Relaxed structures from a DFT study of Cu on Al's site in AlF3 (R-3c)

They can include metastable forms and reference structures, such as a clean host or a free molecule. Learned potentials proposed many of the starting structures, and made any amorphous part.

A periodic cell (Al15CuF48, charge -3, net moment 1 μB), relaxed in HSE06 with forces of up to 0.32 eV/Å left:
64
Lattice="-4.884 -8.4593 0 -9.768 0 0 -4.884 -2.8198 -8.323" pbc="T T T"
Al -12.22 -7.08 -8.32
F -14.249 -9.894 -7.254
F -16.113 -8.145 -7.26
F -13.669 -7.435 -7.293
F -8.771 -7.342 -7.275
F -6.935 -5.672 -7.298
F -8.837 -3.946 -7.281
F -11.18 -3.198 -7.316
F -9.188 -9.802 -7.15
F -11.242 -8.126 -7.236
F -11.816 -5.712 -7.225
F -13.651 -4.035 -7.217
F -6.509 -3.07 -7.076
Al -14.67 -8.485 -6.253
Al -9.76 -8.504 -6.25
Al -12.279 -4.225 -6.276
Al -7.37 -4.239 -6.239
F -15.039 -7.061 -5.262
F -10.822 -9.568 -5.202
F -15.669 -9.53 -5.212
F -13.25 -8.84 -5.208
F -10.248 -7.075 -5.25
F -8.395 -5.323 -5.247
F -10.822 -4.61 -5.213
F -5.941 -4.617 -5.187
F -12.61 -2.785 -5.215
F -8.355 -8.74 -5.104
F -13.231 -5.281 -5.107
F -7.866 -2.884 -5.072
Al -9.794 -5.706 -4.151
Al -7.356 -1.437 -4.153
Al -7.329 -9.852 -4.141
Al -4.925 -5.673 -4.148
F -6.426 -6.095 -3.32
F -11.743 -8.456 -3.221
F -13.637 -6.762 -3.186
F -8.877 -6.73 -3.16
F -9.381 -4.24 -3.156
F -11.215 -2.575 -3.212
F -6.868 -8.524 -3.107
F -11.281 -5.98 -3.148
F -4.553 -4.254 -3.095
F -6.329 -2.483 -3.117
F -8.771 -1.753 -3.078
F -3.884 -1.813 -3.135
Al -12.219 -7.097 -2.077
Al -9.819 -2.879 -2.074
Al -4.899 -2.823 -2.079
Al -6.777 -7.046 -1.749
F -5.369 -6.054 -1.212
F -13.025 -8.252 -1.148
F -10.724 -7.349 -1.061
F -10.802 -4.072 -1.076
F -3.461 -3.198 -1.068
F -5.281 -1.373 -1.104
F -8.332 -8.099 -1.006
F -12.612 -5.677 -1.033
F -7.776 -5.633 -1.031
F -5.951 -3.713 -0.98
F -8.374 -3.231 -1.046
F -10.41 -1.696 -1.042
Cu -5.248 -8.217 -0.362
Al -9.743 -8.449 -0.039
Al -12.231 -4.269 -0.009

A periodic cell (Al15CuF48, charge +2), relaxed in DD-RSH-CAM with forces of up to 0.18 eV/Å left:
64
Lattice="-4.884 -8.4593 0 -9.768 0 0 -4.884 -2.8198 -8.323" pbc="T T T"
F -11.055 -8.056 -7.351
F -11.197 -3.321 -7.351
F -9.208 -10.023 -7.348
F -14.438 -9.89 -7.289
F -15.977 -7.934 -7.29
F -13.515 -7.579 -7.289
F -7.027 -5.566 -7.35
F -13.82 -3.932 -7.35
F -6.242 -2.986 -7.343
F -8.661 -7.541 -7.233
F -11.948 -5.652 -7.232
F -8.668 -3.75 -7.233
Al -14.643 -8.467 -6.246
Al -9.793 -8.37 -6.175
Al -12.101 -4.257 -6.175
Al -7.385 -4.316 -6.174
F -10.855 -9.437 -5.278
F -5.931 -4.702 -5.277
F -12.492 -2.804 -5.278
F -15.767 -9.366 -5.205
F -13.303 -8.991 -5.205
F -8.456 -8.913 -5.173
F -14.861 -7.044 -5.206
F -10.184 -7.008 -5.194
F -8.369 -5.335 -5.193
F -13.239 -5.143 -5.173
F -10.726 -4.599 -5.194
F -7.584 -2.886 -5.172
Al -14.643 -5.647 -4.165
Al -9.76 -5.648 -4.166
Al -12.201 -1.418 -4.165
Al -7.317 -1.418 -4.165
F -11.935 -8.409 -3.158
F -6.28 -6.151 -3.158
F -11.062 -2.382 -3.158
F -7.026 -8.491 -3.053
F -8.793 -6.696 -3.137
F -13.588 -6.593 -3.054
F -11.151 -5.96 -3.137
F -9.335 -4.287 -3.137
F -4.658 -4.251 -3.125
F -6.216 -2.304 -3.126
F -8.663 -1.859 -3.052
F -3.752 -1.929 -3.125
Al -12.134 -6.98 -2.156
Al -7.418 -7.038 -2.156
Al -9.726 -2.925 -2.156
Al -4.876 -2.828 -2.085
F -10.851 -7.545 -1.098
F -7.571 -5.642 -1.099
F -10.857 -3.754 -1.098
F -13.278 -8.31 -0.986
F -8.322 -7.973 -0.98
F -5.698 -7.36 -0.982
F -12.492 -5.729 -0.981
F -6.004 -3.716 -1.041
F -3.542 -3.361 -1.041
F -8.463 -3.239 -0.98
F -5.08 -1.405 -1.042
F -10.308 -1.272 -0.983
Al -12.201 -4.238 -0.004
Al -7.317 -4.238 -0.004
Cu -9.762 -0.008 -0.004
Al -4.875 -0.008 -0.004

A periodic cell (Al15CuF48, charge +2, net moment 4 μB), relaxed in DD-RSH-CAM with forces of up to 0.17 eV/Å left:
64
Lattice="-4.884 -8.4593 0 -9.768 0 0 -4.884 -2.8198 -8.323" pbc="T T T"
F -11.045 -8.063 -7.387
F -6.996 -5.544 -7.403
F -13.869 -4.186 -7.44
F -14.462 -9.893 -7.271
F -15.956 -7.913 -7.295
F -13.501 -7.574 -7.278
F -11.216 -3.359 -7.328
F -6.27 -3.141 -7.253
F -8.632 -7.482 -7.209
F -11.918 -5.656 -7.188
F -8.716 -3.76 -7.21
F -9.251 -9.862 -7.144
Al -14.639 -8.463 -6.242
Al -9.745 -8.418 -6.199
Al -7.345 -4.262 -6.214
Al -11.954 -4.301 -6.059
F -10.863 -9.421 -5.263
F -10.182 -7.025 -5.253
F -5.873 -4.691 -5.321
F -12.472 -2.812 -5.294
F -15.772 -9.346 -5.198
F -13.319 -9.013 -5.198
F -14.825 -7.033 -5.216
F -8.308 -5.356 -5.228
F -13.192 -5.124 -5.156
F -8.434 -8.86 -5.071
F -10.619 -4.599 -5.087
F -7.603 -2.907 -5.115
Al -9.677 -5.774 -4.167
Al -14.646 -5.637 -4.167
Al -12.184 -1.413 -4.154
Al -7.31 -1.419 -4.167
F -6.332 -6.115 -3.25
F -11.959 -8.432 -3.168
F -8.734 -6.844 -3.186
F -11.011 -2.485 -3.24
F -13.582 -6.553 -3.074
F -11.087 -6.069 -3.117
F -9.203 -4.443 -3.109
F -4.676 -4.238 -3.128
F -6.199 -2.284 -3.119
F -3.707 -1.949 -3.106
F -6.923 -8.549 -2.965
F -8.674 -1.902 -3.035
Al -9.681 -3.083 -2.253
Al -12.179 -7.041 -2.111
Al -7.375 -7.004 -2.127
Al -4.872 -2.823 -2.083
F -7.712 -5.53 -1.171
F -10.697 -1.247 -1.151
F -13.339 -8.102 -1.068
F -10.856 -7.57 -1.067
F -5.941 -7.141 -1.072
F -10.841 -3.742 -1.133
F -8.332 -7.945 -0.961
F -12.465 -5.702 -0.985
F -6.031 -3.692 -1.047
F -3.545 -3.367 -1.045
F -5.067 -1.406 -1.038
F -8.507 -3.151 -0.934
Cu -5.002 -8.147 -0.013
Al -12.201 -4.235 -0.002
Al -7.317 -4.239 0
Al -4.874 -0.005 0

A periodic cell (Al15CuF48, net moment 2 μB), relaxed in DD-RSH-CAM:
64
Lattice="-4.884 -8.4593 0 -9.768 0 0 -4.884 -2.8198 -8.323" pbc="T T T"
F -14.387 -9.874 -7.279
F -9.405 -9.846 -7.253
F -16.006 -7.981 -7.279
F -11.112 -8.015 -7.306
F -13.559 -7.525 -7.282
F -8.678 -7.483 -7.261
F -11.908 -5.662 -7.258
F -7.037 -5.618 -7.306
F -13.589 -3.85 -7.253
F -8.714 -3.775 -7.259
F -11.15 -3.288 -7.308
F -6.305 -3.224 -7.254
Al -14.65 -8.459 -6.243
Al -9.764 -8.446 -6.233
Al -12.197 -4.238 -6.233
Al -7.337 -4.234 -6.233
F -15.74 -9.392 -5.203
F -10.853 -9.418 -5.222
F -13.295 -8.937 -5.205
F -8.413 -8.893 -5.168
F -14.912 -7.047 -5.206
F -10.077 -7.042 -5.202
F -13.26 -5.182 -5.166
F -8.394 -5.208 -5.2
F -10.825 -4.668 -5.202
F -5.95 -4.692 -5.223
F -12.493 -2.807 -5.224
F -7.623 -2.841 -5.168
Al -14.65 -5.64 -4.163
Al -9.766 -5.64 -4.163
Al -12.208 -1.41 -4.163
Al -7.324 -1.41 -4.163
F -11.908 -8.438 -3.158
F -6.272 -6.097 -3.16
F -11.119 -2.386 -3.158
F -7.039 -8.472 -3.101
F -13.582 -6.587 -3.102
F -8.707 -6.611 -3.124
F -11.137 -6.072 -3.125
F -9.455 -4.237 -3.124
F -4.62 -4.232 -3.12
F -6.236 -2.342 -3.12
F -8.679 -1.861 -3.103
F -3.792 -1.887 -3.123
Al -12.195 -7.045 -2.093
Al -7.334 -7.041 -2.092
Al -9.768 -2.833 -2.092
Al -4.882 -2.82 -2.083
F -13.227 -8.055 -1.072
F -10.818 -7.505 -1.066
F -5.943 -7.429 -1.073
F -7.624 -5.617 -1.067
F -10.854 -3.796 -1.065
F -10.127 -1.433 -1.073
F -8.381 -7.991 -1.018
F -12.495 -5.661 -1.02
F -5.973 -3.754 -1.044
F -8.419 -3.264 -1.019
F -3.525 -3.298 -1.046
F -5.144 -1.406 -1.046
Al -12.208 -4.23 -0.001
Al -7.324 -4.23 -0.001
Cu -9.766 0 -0.001
Al -4.882 0 -0.001

A periodic cell (Al15CuF48, charge -1, net moment 1 μB), relaxed in DD-RSH-CAM:
64
Lattice="-4.884 -8.4593 0 -9.768 0 0 -4.884 -2.8198 -8.323" pbc="T T T"
F -14.38 -9.874 -7.273
F -16.008 -7.988 -7.277
F -11.122 -8.04 -7.321
F -13.562 -7.516 -7.276
F -8.682 -7.459 -7.259
F -7.046 -5.627 -7.301
F -11.162 -3.278 -7.319
F -9.345 -9.818 -7.209
F -11.839 -5.703 -7.233
F -13.575 -3.99 -7.157
F -8.78 -3.811 -7.233
F -6.436 -3.176 -7.174
Al -14.649 -8.459 -6.245
Al -9.76 -8.469 -6.247
Al -12.197 -4.257 -6.227
Al -7.349 -4.225 -6.224
F -15.738 -9.39 -5.208
F -10.86 -9.441 -5.233
F -13.297 -8.941 -5.213
F -14.907 -7.049 -5.212
F -10.085 -7.049 -5.21
F -8.385 -5.229 -5.189
F -10.8 -4.654 -5.204
F -5.935 -4.691 -5.229
F -12.48 -2.81 -5.208
F -8.413 -8.875 -5.141
F -13.207 -5.219 -5.095
F -7.679 -2.867 -5.096
Al -14.65 -5.64 -4.163
Al -9.766 -5.64 -4.163
Al -12.208 -1.41 -4.163
Al -7.324 -1.41 -4.163
F -11.852 -8.412 -3.229
F -6.325 -6.059 -3.23
F -11.119 -2.405 -3.184
F -7.052 -8.469 -3.117
F -13.597 -6.587 -3.096
F -8.732 -6.625 -3.121
F -11.146 -6.049 -3.136
F -9.447 -4.23 -3.115
F -4.624 -4.23 -3.114
F -6.235 -2.339 -3.113
F -3.793 -1.89 -3.118
F -8.671 -1.839 -3.092
Al -12.182 -7.055 -2.101
Al -7.334 -7.022 -2.098
Al -9.772 -2.809 -2.078
Al -4.883 -2.82 -2.081
F -13.095 -8.103 -1.151
F -5.956 -7.289 -1.168
F -10.751 -7.468 -1.092
F -7.693 -5.576 -1.092
F -10.85 -3.821 -1.067
F -10.187 -1.461 -1.116
F -5.152 -1.405 -1.053
F -8.369 -8.001 -1.006
F -12.485 -5.653 -1.024
F -5.969 -3.764 -1.049
F -3.524 -3.292 -1.049
F -8.41 -3.24 -1.004
Al -12.208 -4.23 -0.001
Al -7.324 -4.23 -0.001
Cu -9.766 0 -0.001
Al -4.882 0 -0.001

A periodic cell (Al15CuF48, charge -2), relaxed in DD-RSH-CAM:
64
Lattice="-4.884 -8.4593 0 -9.768 0 0 -4.884 -2.8198 -8.323" pbc="T T T"
F -14.383 -9.877 -7.266
F -16.012 -7.985 -7.266
F -11.109 -8.048 -7.333
F -13.558 -7.52 -7.269
F -7.011 -5.599 -7.333
F -11.181 -3.274 -7.335
F -8.679 -7.347 -7.219
F -11.788 -5.73 -7.215
F -8.833 -3.843 -7.216
F -9.143 -9.715 -7.111
F -13.607 -4.142 -7.113
F -6.55 -3.063 -7.114
Al -14.65 -8.459 -6.246
Al -9.736 -8.45 -6.231
Al -12.215 -4.26 -6.232
Al -7.347 -4.209 -6.232
F -15.747 -9.377 -5.216
F -10.861 -9.447 -5.24
F -13.304 -8.953 -5.22
F -14.893 -7.048 -5.218
F -10.125 -7.034 -5.202
F -8.378 -5.252 -5.2
F -5.92 -4.686 -5.242
F -10.794 -4.63 -5.201
F -12.512 -2.785 -5.243
F -8.413 -8.786 -5.032
F -13.167 -5.234 -5.029
F -7.715 -2.895 -5.032
Al -14.65 -5.64 -4.163
Al -9.766 -5.64 -4.163
Al -12.208 -1.41 -4.162
Al -7.324 -1.41 -4.162
F -11.816 -8.384 -3.295
F -6.366 -6.044 -3.296
F -11.119 -2.494 -3.293
F -7.019 -8.494 -3.082
F -13.61 -6.591 -3.084
F -8.739 -6.648 -3.122
F -11.154 -6.026 -3.124
F -9.408 -4.245 -3.123
F -4.639 -4.231 -3.108
F -6.228 -2.327 -3.106
F -3.785 -1.903 -3.111
F -8.67 -1.833 -3.086
Al -12.185 -7.071 -2.094
Al -7.317 -7.02 -2.094
Al -9.795 -2.828 -2.093
Al -4.882 -2.82 -2.079
F -12.984 -8.215 -1.212
F -5.923 -7.138 -1.215
F -10.386 -1.563 -1.212
F -10.699 -7.436 -1.109
F -7.742 -5.55 -1.109
F -10.853 -3.932 -1.107
F -5.973 -3.761 -1.057
F -3.519 -3.296 -1.061
F -5.148 -1.402 -1.06
F -8.351 -8.004 -0.989
F -12.52 -5.68 -0.993
F -8.422 -3.233 -0.993
Cu -4.883 -8.458 0
Al -12.208 -4.229 -0.001
Al -7.323 -4.23 -0.001
Al -4.882 -0.001 -0.001

A periodic cell (Al15CuF48, charge -3, net moment 1 μB), relaxed in DD-RSH-CAM with forces of up to 0.10 eV/Å left:
64
Lattice="-4.884 -8.4593 0 -9.768 0 0 -4.884 -2.8198 -8.323" pbc="T T T"
Al -12.219 -7.077 -8.318
F -16.05 -8.032 -7.269
F -11.175 -8.04 -7.257
F -13.602 -7.545 -7.289
F -7.041 -5.654 -7.331
F -8.793 -3.846 -7.256
F -11.141 -3.304 -7.339
F -14.402 -9.899 -7.245
F -8.71 -7.425 -7.248
F -11.909 -5.721 -7.221
F -13.603 -3.956 -7.19
F -9.273 -9.798 -7.119
F -6.457 -3.151 -7.047
Al -14.673 -8.481 -6.252
Al -12.264 -4.225 -6.267
Al -9.769 -8.495 -6.234
Al -7.374 -4.249 -6.233
F -14.908 -7.054 -5.269
F -8.445 -5.258 -5.255
F -10.89 -9.482 -5.215
F -15.743 -9.4 -5.208
F -13.318 -8.954 -5.211
F -10.169 -7.072 -5.238
F -10.859 -4.686 -5.214
F -5.993 -4.729 -5.199
F -12.485 -2.774 -5.229
F -8.43 -8.828 -5.073
F -13.266 -5.178 -5.09
F -7.758 -2.902 -5.053
Al -9.791 -5.7 -4.154
Al -4.916 -5.671 -4.16
Al -7.356 -1.438 -4.155
Al -7.334 -9.851 -4.133
F -6.36 -6.199 -3.328
F -11.846 -8.44 -3.249
F -13.588 -6.653 -3.184
F -8.809 -6.638 -3.169
F -9.468 -4.238 -3.167
F -11.149 -2.485 -3.224
F -6.987 -8.541 -3.082
F -11.223 -6.047 -3.137
F -4.681 -4.258 -3.106
F -6.27 -2.375 -3.112
F -3.822 -1.941 -3.137
F -8.708 -1.846 -3.08
Al -12.222 -7.094 -2.091
Al -9.812 -2.88 -2.086
Al -4.907 -2.839 -2.081
Al -6.768 -7.021 -1.755
F -13.093 -8.185 -1.201
F -5.39 -6.052 -1.232
F -10.774 -7.464 -1.083
F -10.877 -3.979 -1.104
F -3.537 -3.318 -1.068
F -10.296 -1.676 -1.074
F -5.148 -1.397 -1.095
F -8.373 -7.998 -0.957
F -12.527 -5.7 -1.01
F -7.692 -5.625 -1.036
F -6.016 -3.653 -1
F -8.432 -3.323 -1.035
Cu -5.252 -8.214 -0.321
Al -9.748 -8.457 -0.035
Al -2.471 -4.273 -0.011

A periodic cell (Al15CuF48, charge -4), relaxed in DD-RSH-CAM:
64
Lattice="-4.884 -8.4593 0 -9.768 0 0 -4.884 -2.8198 -8.323" pbc="T T T"
Al -12.251 -7.018 -8.299
F -7.077 -5.66 -7.37
F -14.422 -9.897 -7.257
F -16.043 -7.987 -7.268
F -11.16 -8.002 -7.282
F -13.595 -7.561 -7.251
F -11.182 -3.297 -7.349
F -8.708 -7.415 -7.214
F -11.92 -5.717 -7.173
F -13.634 -4.004 -7.201
F -8.871 -3.898 -7.174
F -9.2 -9.795 -7.079
F -6.469 -3.196 -6.999
Al -14.703 -8.506 -6.251
Al -12.285 -4.215 -6.271
Al -9.781 -8.503 -6.233
Al -7.415 -4.289 -6.232
F -15.803 -9.499 -5.337
F -10.947 -9.498 -5.273
F -10.245 -7.069 -5.27
F -13.371 -9.004 -5.199
F -14.917 -7.104 -5.214
F -8.458 -5.312 -5.248
F -6.016 -4.807 -5.232
F -10.872 -4.659 -5.207
F -12.58 -2.803 -5.239
F -13.26 -5.232 -5.118
F -8.489 -8.827 -5.036
F -7.786 -2.948 -5.022
Al -14.666 -5.666 -4.172
Al -9.827 -5.725 -4.161
Al -7.383 -1.458 -4.167
Al -2.461 -1.417 -4.155
F -11.856 -8.428 -3.316
F -11.154 -2.603 -3.313
F -6.822 -8.633 -3.224
F -8.902 -6.709 -3.222
F -6.27 -6.083 -3.219
F -9.44 -4.281 -3.157
F -4.659 -4.16 -3.245
F -6.255 -2.342 -3.161
F -13.584 -6.624 -3.135
F -11.267 -6.028 -3.14
F -8.712 -1.88 -3.055
F -3.805 -1.925 -3.103
Al -12.194 -7.137 -2.077
Al -9.872 -2.921 -2.113
Al -4.922 -2.833 -2.092
Al -6.191 -6.678 -1.488
F -12.95 -8.324 -1.203
F -5.1 -5.382 -1.232
F -10.942 -4.044 -1.157
F -10.719 -7.458 -1.12
F -3.579 -3.349 -1.073
F -10.429 -1.75 -1.105
F -5.154 -1.387 -1.111
F -7.569 -5.531 -1.048
F -6.178 -3.426 -1.019
F -8.557 -3.335 -0.968
F -12.5 -5.79 -0.942
F -8.357 -8.109 -0.833
Cu -5.263 -8.314 -0.338
Al -2.508 -4.301 -0.026
Al -4.857 -0.017 -0.033

A periodic cell (Al15CuF48, charge +2, net moment 4 μB), relaxed in HSE06 with forces of up to 0.13 eV/Å left:
64
Lattice="-4.884 -8.4593 0 -9.768 0 0 -4.884 -2.8198 -8.323" pbc="T T T"
Al -7.329 -7.054 -8.319
Al -9.76 -2.825 -8.313
Al -12.139 -7.074 -8.2
F -13.897 -4.392 -7.701
F -14.289 -9.878 -7.262
F -11.138 -8.199 -7.29
F -16.025 -8.063 -7.303
F -8.724 -7.479 -7.266
F -6.946 -5.617 -7.308
F -11.262 -3.258 -7.321
F -6.385 -3.113 -7.305
F -9.206 -9.999 -7.18
F -13.585 -7.367 -7.237
F -11.67 -5.697 -7.199
F -8.794 -3.882 -7.231
Al -14.649 -8.454 -6.233
Al -9.728 -8.494 -6.204
Al -7.337 -4.245 -6.226
Al -11.993 -4.341 -6.138
F -12.712 -2.906 -5.374
F -13.19 -5.287 -5.259
F -5.854 -4.58 -5.255
F -15.714 -9.519 -5.192
F -10.753 -9.544 -5.203
F -13.236 -8.843 -5.207
F -15.051 -7.06 -5.182
F -10.149 -7.057 -5.206
F -8.27 -5.344 -5.152
F -7.725 -2.848 -5.171
F -8.307 -8.806 -5.114
F -10.635 -4.542 -5.1
Al -12.253 -1.591 -4.296
Al -12.195 -9.872 -4.175
Al -14.644 -5.635 -4.179
Al -9.664 -5.718 -4.117
F -11.216 -2.663 -3.323
F -11.806 -8.453 -3.152
F -8.672 -6.842 -3.118
F -13.597 -6.648 -3.138
F -11.104 -5.998 -3.106
F -6.334 -6.023 -3.138
F -4.507 -4.224 -3.138
F -6.299 -2.44 -3.112
F -8.777 -1.79 -3.126
F -3.779 -1.788 -3.123
F -9.224 -4.307 -3.008
F -6.593 -8.585 -2.864
Al -9.842 -2.856 -2.229
Al -12.175 -7.043 -2.107
Al -4.887 -2.818 -2.085
Al -7.348 -6.882 -1.959
F -10.602 -1.178 -1.439
F -13.232 -8.174 -1.125
F -6.009 -3.818 -1.05
F -10.784 -3.749 -1.053
F -5.216 -1.389 -1.064
F -8.259 -8.03 -0.966
F -10.778 -7.436 -1.04
F -5.87 -7.041 -0.961
F -12.558 -5.652 -1.044
F -7.857 -5.454 -1.05
F -3.503 -3.23 -1.033
F -8.476 -2.777 -0.831
Cu -4.972 -8.385 -0.103

A periodic cell (Al15CuF48, charge +1, net moment 1 μB), relaxed in HSE06:
64
Lattice="-4.884 -8.4593 0 -9.768 0 0 -4.884 -2.8198 -8.323" pbc="T T T"
F -14.291 -9.893 -7.264
F -16.066 -8.078 -7.281
F -11.176 -8.111 -7.319
F -13.616 -7.424 -7.284
F -8.744 -7.411 -7.281
F -6.929 -5.612 -7.31
F -13.855 -4.293 -7.259
F -11.267 -3.223 -7.314
F -6.383 -3.095 -7.292
F -9.278 -9.907 -7.234
F -11.836 -5.621 -7.227
F -8.796 -3.891 -7.236
Al -14.655 -8.462 -6.242
Al -9.771 -8.438 -6.235
Al -7.341 -4.245 -6.238
Al -12.023 -4.26 -6.089
F -5.788 -4.561 -5.313
F -12.636 -2.824 -5.27
F -15.696 -9.497 -5.206
F -10.794 -9.497 -5.219
F -13.242 -8.843 -5.207
F -8.361 -8.796 -5.176
F -15.007 -7.025 -5.218
F -10.186 -6.996 -5.234
F -7.708 -2.856 -5.175
F -13.12 -5.267 -5.117
F -8.259 -5.332 -5.149
F -10.611 -4.495 -5.143
Al -12.207 -9.868 -4.165
Al -7.328 -9.859 -4.16
Al -14.64 -5.645 -4.151
Al -9.705 -5.662 -4.12
F -6.374 -5.979 -3.212
F -11.178 -2.525 -3.201
F -6.903 -8.471 -3.084
F -11.805 -8.438 -3.145
F -8.8 -6.797 -3.114
F -13.651 -6.699 -3.087
F -11.185 -5.963 -3.137
F -4.517 -4.241 -3.114
F -6.297 -2.441 -3.12
F -8.743 -1.779 -3.114
F -3.846 -1.791 -3.133
F -9.278 -4.276 -3.047
Al -12.184 -7.038 -2.098
Al -7.36 -7.029 -2.116
Al -9.781 -2.83 -2.109
Al -4.885 -2.814 -2.082
F -10.765 -7.411 -1.056
F -5.844 -7.148 -1.114
F -7.776 -5.589 -1.105
F -10.794 -3.862 -1.056
F -10.323 -1.371 -1.145
F -13.164 -8.194 -1.042
F -8.281 -8.078 -0.982
F -12.604 -5.669 -1.025
F -5.946 -3.827 -1.032
F -3.475 -3.2 -1.048
F -5.255 -1.393 -1.049
F -8.396 -3.069 -0.94
Cu -4.975 -8.369 -0.112
Al -12.212 -4.232 -0.007
Al -7.341 -4.239 -0.009
Al -4.876 -0.002 -0.001

A periodic cell (Al15CuF48, charge -4), relaxed in HSE06 with forces of up to 0.10 eV/Å left:
64
Lattice="-4.884 -8.4593 0 -9.768 0 0 -4.884 -2.8198 -8.323" pbc="T T T"
Al -12.271 -7.008 -8.292
F -14.255 -9.883 -7.278
F -11.227 -8.075 -7.269
F -6.974 -5.687 -7.335
F -11.196 -3.192 -7.324
F -16.111 -8.105 -7.244
F -13.668 -7.446 -7.241
F -8.77 -7.333 -7.232
F -11.826 -5.696 -7.174
F -13.673 -4.053 -7.222
F -8.909 -3.996 -7.206
F -9.113 -9.792 -7.11
F -6.521 -3.122 -7.036
Al -9.773 -8.511 -6.252
Al -12.289 -4.198 -6.276
Al -14.702 -8.517 -6.245
Al -7.409 -4.283 -6.241
F -15.721 -9.639 -5.341
F -10.885 -9.572 -5.268
F -10.302 -7.073 -5.267
F -13.306 -8.887 -5.192
F -15.042 -7.11 -5.211
F -8.399 -5.372 -5.224
F -5.958 -4.696 -5.228
F -10.83 -4.595 -5.198
F -12.682 -2.802 -5.219
F -8.413 -8.741 -5.063
F -13.222 -5.322 -5.133
F -7.895 -2.925 -5.056
Al -4.902 -5.671 -4.161
Al -7.384 -1.457 -4.17
Al -2.448 -1.407 -4.152
Al -9.819 -5.731 -4.14
F -11.751 -8.447 -3.292
F -11.222 -2.682 -3.289
F -6.692 -8.623 -3.244
F -8.943 -6.782 -3.179
F -6.345 -6.02 -3.233
F -4.53 -4.157 -3.241
F -6.302 -2.456 -3.193
F -13.627 -6.732 -3.143
F -11.315 -5.974 -3.14
F -9.364 -4.276 -3.131
F -8.773 -1.796 -3.06
F -3.857 -1.803 -3.102
Al -12.193 -7.154 -2.059
Al -9.886 -2.905 -2.096
Al -4.918 -2.822 -2.098
Al -6.241 -6.702 -1.498
F -12.891 -8.398 -1.161
F -5.11 -5.409 -1.232
F -10.67 -7.357 -1.097
F -10.875 -4.119 -1.117
F -3.527 -3.264 -1.071
F -10.554 -1.757 -1.082
F -5.286 -1.357 -1.138
F -7.668 -5.546 -1.037
F -6.166 -3.462 -1.023
F -8.534 -3.218 -0.951
F -8.301 -8.244 -0.909
F -12.553 -5.797 -0.941
Cu -5.268 -8.294 -0.395
Al -9.715 -8.472 -0.051
Al -2.506 -4.306 -0.018

A periodic cell (Al15CuF48, charge -1, net moment 1 μB), relaxed in HSE06:
64
Lattice="-4.884 -8.4593 0 -9.768 0 0 -4.884 -2.8198 -8.323" pbc="T T T"
Al -14.651 -11.277 -8.322
Al -12.209 -7.048 -8.322
Al -7.325 -7.047 -8.322
F -14.247 -9.873 -7.271
F -16.078 -8.099 -7.269
F -11.178 -8.103 -7.292
F -13.628 -7.404 -7.273
F -8.745 -7.311 -7.251
F -11.771 -5.657 -7.269
F -6.912 -5.618 -7.3
F -11.219 -3.158 -7.306
F -9.171 -9.751 -7.189
F -13.654 -4.01 -7.225
F -8.838 -3.916 -7.247
F -6.502 -3.064 -7.181
Al -14.652 -8.459 -6.243
Al -9.741 -8.448 -6.234
Al -12.222 -4.226 -6.249
Al -7.351 -4.212 -6.236
F -15.677 -9.505 -5.209
F -10.792 -9.531 -5.222
F -13.235 -8.822 -5.208
F -15.046 -7.049 -5.205
F -10.197 -7.039 -5.198
F -13.192 -5.297 -5.152
F -8.338 -5.313 -5.199
F -10.775 -4.564 -5.208
F -5.899 -4.587 -5.205
F -12.636 -2.794 -5.228
F -8.343 -8.731 -5.101
F -7.8 -2.858 -5.102
Al -12.209 -9.867 -4.16
Al -7.325 -9.867 -4.16
Al -9.767 -5.638 -4.16
Al -4.883 -5.638 -4.16
F -11.733 -8.417 -3.218
F -6.343 -5.978 -3.168
F -11.191 -2.545 -3.22
F -6.898 -8.481 -3.093
F -13.635 -6.688 -3.115
F -8.758 -6.71 -3.112
F -11.195 -5.963 -3.121
F -9.337 -4.236 -3.122
F -4.488 -4.226 -3.117
F -6.298 -2.453 -3.113
F -3.857 -1.77 -3.112
F -8.741 -1.745 -3.098
Al -12.184 -7.063 -2.084
Al -7.31 -7.049 -2.071
Al -9.793 -2.827 -2.087
Al -4.881 -2.816 -2.078
F -13.031 -8.212 -1.139
F -10.696 -7.359 -1.074
F -5.879 -7.266 -1.095
F -7.764 -5.618 -1.052
F -10.789 -3.965 -1.07
F -3.455 -3.177 -1.052
F -10.363 -1.525 -1.131
F -8.314 -8.118 -1.015
F -12.622 -5.657 -1.02
F -5.906 -3.871 -1.048
F -8.356 -3.173 -1.029
F -5.287 -1.403 -1.049
Cu -4.883 -8.457 0.001
